Simulation summary

With r²SCAN, we obtain for Pd₆PtZn₂Tl (Cmmm, orthorhombic) a formation energy per atom of -0.30 eV atom⁻¹.
Calculations on monoclinic europium(III) oxide with r²SCAN yield a formation energy per atom of -3.11 eV atom⁻¹. Experiment gives Eu2O3 (C2/m) a formation enthalpy of -1651 kJ/mol (powder, 298 K, solution and combustion calorimetry).
Calculations on CrTi₂VO₈ (C2, monoclinic) with r²SCAN yield a formation energy per atom of -2.85 eV atom⁻¹.
With HSE, we obtain for BiPdO2I (Cmcm) a formation energy per atom of -0.66 eV atom⁻¹.
With r²SCAN+U+rVV10, we obtain for Rb2AgFeCl6 (I4/m) a formation energy per atom of -1.51 eV atom⁻¹.
With r²SCAN+D4, we obtain for CdXe₂Br₂ (R-3m, rhombohedral) a formation energy per atom of -0.67 eV atom⁻¹.
Calculations on VF2 (P312) with r²SCAN+rVV10 yield a formation energy per atom of -2.90 eV atom⁻¹.
Calculations on CdV2O2Cl4 (P21/c) with r²SCAN+rVV10 yield a formation energy per atom of -1.98 eV atom⁻¹.
Calculations on VMo₄B₁₅ (P-6m2, hexagonal) with GGA-PBE yield a formation energy per atom of -0.35 eV atom⁻¹.
Calculations on barium diselenide (BaSe₂) (I4/mcm, tetragonal) with HSE yield a formation energy per atom of -1.55 eV atom⁻¹.
With r²SCAN+rVV10, we obtain for NbSiN₃ (P3m1, trigonal) a formation energy per atom of -1.02 eV atom⁻¹.
With GGA-PBE, we obtain for ZnIn2S4 (Cmc21) a formation energy per atom of -0.51 eV atom⁻¹.
Calculations on LiScBr3 (P-6c2) with HSEsol yield a formation energy per atom of -1.68 eV atom⁻¹.
With r²SCAN+U+rVV10, we obtain for ZnCo₂MnO₄ (R-3m, rhombohedral) a formation energy per atom of -1.50 eV atom⁻¹.
With r²SCAN+rVV10, we obtain for spinel Y2CdTe4 (Fd-3m) a formation energy per atom of -1.33 eV atom⁻¹.
With r²SCAN, we obtain for potassium hydrosulfide (KSH) (P2₁/m, monoclinic) a formation energy per atom of -0.91 eV atom⁻¹. As measured, KSH (R-3m) has a formation enthalpy of -63.2 kcal/mol (298 K).
With r²SCAN, we obtain for Cs₂ZnSiTe₄ (C2, monoclinic) a formation energy per atom of -0.79 eV atom⁻¹.
Calculations on BaZnSi2Te6 (P1) with HSEsol yield a formation energy per atom of -0.59 eV atom⁻¹.
With r²SCAN+rVV10, we obtain for La₂Os₂I (P6₃/mmc, hexagonal) a formation energy per atom of -0.66 eV atom⁻¹.
Calculations on CaMg₉O₁₀ (Pmmm, orthorhombic) with GGA-PBEsol yield a formation energy per atom of -2.75 eV atom⁻¹.
Calculations on Ac3NS3 (P63/m) with r²SCAN yield a formation energy per atom of -2.17 eV atom⁻¹.
Calculations on Mg₅Ag (P-62m, hexagonal) (without spin polarization) with r²SCAN yield a formation energy per atom of -0.05 eV atom⁻¹.
With r²SCAN+U, we obtain for MnPd₃O₄ (Cmmm, orthorhombic) a formation energy per atom of -0.96 eV atom⁻¹.
With r²SCAN+U, we obtain for CoGeF₈ (Imm2, orthorhombic) a formation energy per atom of -2.08 eV atom⁻¹.